First-principles data

formula & space group & system & experiment & functional & remark & result \\
\hline
W2VS3Se3 & Cm & - & - & PBEsol+DMFT & - & long-time d-shell moment in the paramagnet (maximum over sites) 0.342 μB; maximum instantaneous local moment of a d shell 1.818 μB; ratio of the quasiparticle effective mass to the band mass 1.238 \\
CuNi$_3$Sn$_3$ & Cm & - & - & MACE-MPA-0 (machine-learned potential) & - & bulk modulus K 95 GPa \\
AlNdZn & P$\bar{6}$2m & - & - & PBEsol & - & ΔE$_f$ -0.4 eV/atom \\
MnSnCl6 & P312 & on the lattice of MgSnCl6 & - & N12-SX & - & magnetic moment 0.6 Bohr magnetons per atom \\
Al$_6$HfTiTl$_4$ & I$\bar{4}$2m & - & - & PET-MAD-S 1.6 (machine-learned potential) & - & bulk modulus K 68 GPa \\
As$_2$MgSn$_2$ & R$\bar{3}$m & - & - & PET-MAD-S 1.6 (machine-learned potential) & - & C44 27.09 GPa; ν (Hill average) 0.249; polycrystalline P-wave velocity 3.735 km s⁻¹; polycrystalline shear wave velocity 2.160 km s⁻¹; Debye temperature from elastic constants 246.8 K \\
NiO$_3$Ti & R32 & under biaxial strain of -4.5% in the (0001) plane, other dimensions fixed & unstrained NiO3Ti (R-3): saturation moment per atom 0.446 μB (in a saturating field, 1.5 K, pulsed-field magnetisation) & r2SCAN & not the ground state & magnetic moment 0.4 Bohr magnetons per atom \\
GeO$_4$Zr & P4/nbm & +2% isotropic strain within the (001) plane & - & AK13 & doubtful & effective mass of electrons 2.54 m_0 \\